DFT results

crystal	space group	case	expt.	theory	remark	result
CoTiO2Br2	-	atomically thin sheet, uniaxial ΔL/L_0 = +1% along the in-plane direction orthogonal to a shortest lattice vector	-	DFT-PBEsol	-	in-plane transverse strain -0.328 %
In2Ga2SeTe3	Pmm2	-	-	MACE-MPA-0 (machine-learned potential)	-	atomic volume 27.4 Å³ per atom
GeSi3O8	C2	(001) biaxial strain, ε = +1.2%	-	DFT-PBEsol	-	CBM effective mass 0.60 mₑ
NaLaZr2O6	Amm2	-	-	DFT-PBE	doubtful: it includes the strain energy of another functional's geometry	E_form -3.21 eV per atom
zinc-blende ZnTe	-	(001) biaxial strain, ε = -1%	unstrained ZnTe (F-43m): volume = 28.08 Å³/atom (diffraction)	DFT-PBE	-	atomic volume 29.2 Å³ per atom
tetragonal ZrH2	-	-	-	DFT-PBEsol	-	ρλ figure of merit for c-axis transport 18.52 10⁻¹⁶ Ω m²
AgInSeTe	I212121	(001) biaxial strain, ε = -1.6%	-	PET-OMAD-S (machine-learned potential)	-	atomic volume 29.8 Å³ per atom
WMo3S8	-	sheet	-	DFT-r2SCAN	-	ionisation energy 6.04 eV
4H-GeC	-	(0001) biaxial strain, ε = +2%	-	DFT-r2SCAN	-	a-axis lattice constant 3.292 Å; c-axis lattice parameter 10.54 Å; crystal density 5.684 g/cm^3; avg. NN distance r_NN 1.987 Å; smallest first-neighbour distance of carbon 1.981 Å; maximum distance from C to its first-shell neighbors 2.009 Å
tetragonal PbTiO3	P4mm	-1% biaxial strain in the (110) plane	-	DFT-HSE06	-	computed direct gap E_g,dir 3.631 eV
Mg2CdZnO4	P3m1	P3m1 order with 20% unlike pairs	-	DFT-PBE	-	E_form -1.91 eV per atom
ScHf2V	Pmm2	-	-	DFT-PBEsol	doubtful: it includes the strain energy of another functional's geometry	E_form 0.22 eV per atom
LaLuAl2O6	Pm	-	-	HSE06@PBE	-	computed direct gap E_g,dir 4.052 eV
beta-pyrochlore CsOs2O6	-	at p = 3 GPa	-	DFT-r2SCAN	-	density of states within about 0.4 eV of the Fermi energy 0.566 states/eV per atom
beta-quartz SiO2	-	(0001) biaxial strain, ε = +3%	unstrained SiO2 (P42/mnm): highest zone-centre phonon = 966.2 cm⁻¹ (Raman)	PET-OMat-S (machine-learned potential)	without LO-TO splitting	top zone-centre optical mode 1130 1/cm
GaYN2	P4/mmm	-	-	DFT-PBE	-	crystal density 6.024 g/cm^3; avg. NN distance r_NN 2.330 Å; a-axis lattice constant 3.323 Å; c-axis lattice parameter 4.660 Å; mean bond length between the Y site and its 6 nearest neighbours 2.343 Å
Al2AsSb	P-4m2	-	-	PBE+D3	-	direction-averaged hole mass m_h (harmonic mean) 0.185 mₑ; Hill-averaged shear modulus G_H 34.10 GPa; E_VRH 85.93 GPa; elastic stiffness c11 111.7 GPa; elastic stiffness c12 23.10 GPa
Ti2CuAl	P4/mmm	-	-	DFT-PBE	doubtful: it includes the strain energy of another functional's geometry	E_form -0.23 eV per atom
FePdGeSi	P21	-	-	PET-OMat-S (machine-learned potential)	without LO-TO splitting	top zone-centre optical mode 382 1/cm
WMo3S4Se4	Pm	-3% biaxial strain in the (001) plane	-	HSE06@PBE	-	computed direct gap E_g,dir 1.417 eV
HfTa4NbC6	P3m1	-1.2% strain applied along the [11-20] axis	-	DFT-PBEsol	-	a-axis lattice constant 3.157 Å; c-axis lattice parameter 15.53 Å; crystal density 13.32 g/cm^3; avg. NN distance r_NN 2.218 Å; smallest first-neighbour distance of hafnium 2.261 Å; maximum distance from Hf to its first-shell neighbors 2.283 Å
periclase (MgO)	-	at p = 5 GPa	MgO (rocksalt, Fm-3m) at ambient pressure: highest zone-centre phonon = 401 cm⁻¹ (powder, IR absorption)	DFT-PBEsol	without LO-TO splitting	top zone-centre optical mode 421 1/cm
C14 Laves phase NbFe2	-	-	-	DFT-PBE	-	atomic volume 13.0 Å³ per atom
HfZrSe4	-	sheet, +3% uniaxial strain along a shortest lattice vector	-	DFT-PBE	-	ionisation energy 5.72 eV